formula & symmetry & system & functional & result & experiment \\
\hline
K2NiF4-type Sr$_{2}$TiO$_{4}$ & - & strained +1.5% in shear between [110] and [001] & PET-OMat-S+D3(BJ) (machine-learned potential) & elastic strain energy 0.720 meV per atom; shear stress 1.105 GPa & - \\
orthorhombic Co$_{5}$PdAl$_{6}$ & No. 65 & +0.5% [010] uniaxial strain & r2SCAN meta-GGA & electronic DOS in a window of about ±0.4 eV centered on the Fermi energy 0.382 states/eV per atom; spin polarisation near the Fermi level 38.39 %; maximum local spin moment 0.709 μ_B & - \\
cubic KBaHgSb & No. 215 & - & r2SCAN meta-GGA & elastic modulus C$_{44}$ 15.79 GPa; Poisson's ratio (Hill) 0.219; polycrystalline P-wave velocity 2.670 km s⁻¹; polycrystalline shear wave velocity 1.602 km s⁻¹; Θ$_{D}$ (elastic) 159.1 K & - \\
LuPO4 & P4/nbm & - & SevenNet-l3i5 (machine-learned potential) & atomic volume 11 Å^3/atom & LuPO4 (I41/amd): volume = 11.44 Å³/atom (298 K, diffraction) \\
tetragonal Ca$_{3}$Mo$_{2}$O$_{7}$ & No. 139 & - & r2SCAN meta-GGA & atomic volume 13 Å^3/atom & - \\
monoclinic C$_{20}$H$_{18}$ & No. 5 & +1.2% isotropic strain within the (001) plane & r2SCAN+D3(BJ) & direction-averaged hole mass m$_{h}$ (harmonic mean) 3.071 m0; elastic strain energy 0.040 meV per atom; mean in-plane stress (negative in compression) 0.100 GPa & - \\
tetragonal Gd$_{2}$Au$_{2}$In & No. 127 & - & r2SCAN meta-GGA & electronic DOS in a window of about ±0.2 eV centered on the Fermi energy 0.508 states/eV per atom; spin polarisation near the Fermi level -12.16 %; Voigt–Reuss–Hill shear modulus 36.29 GPa; Young's modulus (Voigt–Reuss–Hill average) 95.35 GPa; elastic modulus C$_{11}$ 125.1 GPa; elastic modulus C$_{12}$ 66.98 GPa & - \\
monoclinic HfAu$_{4}$Ag & No. 12 & - & HISS & calculated bandgap energy 0.0 eV & - \\